- YCaAgF6 (P3): DFT-r2SCAN lowest ω_opt(Γ) (< 0 if imaginary) 14.33 cm-1, mean electronic dielectric constant ε_∞ 2.658, n_avg (long-wavelength limit, mean over directions) 1.630, extraordinary minus ordinary refractive index 0.019
- InCuNi (F-43m): PET-OMat-S (machine-learned potential) atomic volume 16.8 Å^3/atom
- RhSrGe3 (I4mm), at 5 GPa: vdW-DF-cx density of electronic states g(E) within roughly 0.2 eV on either side of the Fermi level 0.338 states/eV per atom
- iron disilicide (FeSi2) (P4/mmm), +2% uniaxial deformation along [001]: DFT-r2SCAN (remark: without LO-TO splitting) highest-frequency Γ mode without LO–TO splitting 523 cm-1
- Ag2Ti (P4/nmm): DFT-r2SCAN atomic volume 17.2 Å^3/atom
- V4SiTe8 (F-43m): DFT-r2SCAN (remark: doubtful) atomic volume 26.6 Å^3/atom
- ZnFe6Ge (P4/mmm), +1.6% equibiaxial strain in (001): PBEsol+SOC density of electronic states g(E) within roughly 0.2 eV on either side of the Fermi level 0.514 states/eV per atom, largest single-site spin moment (m_max) 2.463 μ_B, largest orbital moment magnitude on any atom 0.064 μ_B
- CuSrBaO2Se (I4/mmm): DFT-r2SCAN formation enthalpy -2.03 eV atom⁻¹
- CaRu2Ga3 (P6/mmm): PBEsol+DMFT maximum long-time d-shell magnetic moment in the paramagnetic phase 0.229 μ_B, instantaneous d-shell moment (maximum over sites) 1.458 μ_B, ratio of the quasiparticle effective mass to the band mass 1.302
- HgCdZnO3 (P1): DFT-PBEsol average nearest-neighbor distance around Hg (CN = 4) 2.260 Å
- SnAlNi (F-43m): DFT-HSE06 bulk elastic modulus 118 GPa
- CaScCu2Ge2 (P-3m1): HSE12 atomic volume 18.5 Å^3/atom
- ZnCd3RbPAs2 (Pmm2): r2SCANh calculated lowest direct bandgap 0.981 eV
- RhNiCuSn (F-43m): DFT-PBEsol lowest ω_opt(Γ) (< 0 if imaginary) 151.6 cm-1
- Cr2O (P-3m1), cell parameters taken from V2O: DFT-HSE06 density of electronic states g(E) within roughly 0.2 eV on either side of the Fermi level 0.341 states/eV per atom, spin polarization ratio near the Fermi energy 48.97 %, largest single-site spin moment (m_max) 2.010 μ_B
- PbCd2SeTe2 (Cm), -0.75% uniaxial strain along [010]: PET-OMAD-S (machine-learned potential) atomic volume 35.2 Å^3/atom
- AlNi6Hf (P4/mmm): DFT-r2SCAN phonon-induced electrical resistivity parallel to the basal plane at 300 K 17.45 micro-ohm cm, ρ_c (phonon-limited, 300 K) 19.89 micro-ohm cm, e-ph coupling constant 0.131, average distance an electron travels between collisions at 300 K 14.52 nm
- Na2Hf2O5 (C2/m), +1.5% uniaxial strain along [100], other dimensions held: DFT-r2SCAN calculated lowest direct bandgap 4.077 eV
- Ti3W4 (R3m): MACE-MPA-0 (machine-learned potential) G_H 69.52 GPa, modulus of elasticity (Hill average) 186.5 GPa, C11 283.9 GPa, C12 142.7 GPa, C13 153.3 GPa, C33 294.0 GPa
- CaCsP (P4/nmm): DFT-PBEsol Debye temperature derived from elastic moduli 199.4 K
- Ni2Nb (Immm), cell parameters taken from NbPt2: DFT-r2SCAN density of electronic states g(E) within roughly 0.2 eV on either side of the Fermi level 0.927 states/eV per atom, mean Fermi speed 3.619 10⁵ m/s
- InNi2Au3 (P-6m2): PET-OMat-S (machine-learned potential) formation enthalpy 0.11 eV atom⁻¹
- TiTaHfRu3 (P3m1): DFT-HSE06 atomic volume 15.5 Å^3/atom
- GaKSiS4 (I-4): vdW-DF2 Debye temperature derived from elastic moduli 277.9 K
- Ca8N4Se (F-43m): WC (remark: doubtful: it includes the strain energy of another functional's geometry) formation enthalpy -1.18 eV atom⁻¹
- Ca2ScO3 (Immm): MACE-MPA-0 (machine-learned potential) atomic volume 13.5 Å^3/atom
- Al2In3N4As (R3m), -3% equibiaxial strain in (10-10): DFT-PBEsol (remark: without LO-TO splitting) highest-frequency Γ mode without LO–TO splitting 753 cm-1
- BaLaPd2Sb2 (P-3m1): DFT-r2SCAN density of electronic states g(E) within roughly 0.2 eV on either side of the Fermi level 0.297 states/eV per atom, G_H 25.31 GPa, modulus of elasticity (Hill average) 67.55 GPa, C11 121.6 GPa, C12 84.99 GPa, C13 34.77 GPa
- MgH4O2Br2 (C2/m), cell parameters taken from MgH4O2I2: DFT-HSE06 calculated lowest direct bandgap 5.183 eV
- ZnPtTi4 (P4/mmm): DFT-r2SCAN room-temperature resistivity 34.6 micro-ohm cm
- PtCo2Fe (P4/mmm): RPA@PBEsol (remark: doubtful: it includes the strain energy of another functional's geometry) formation enthalpy -0.18 eV atom⁻¹
- L12 Pt3Cr, -1.5% equibiaxial strain in (001): PET-OMat-S (machine-learned potential) atomic volume 14.7 Å^3/atom; vs measured: unstrained Pt3Cr (Pm-3m): volume 14.52 Å³/atom (diffraction)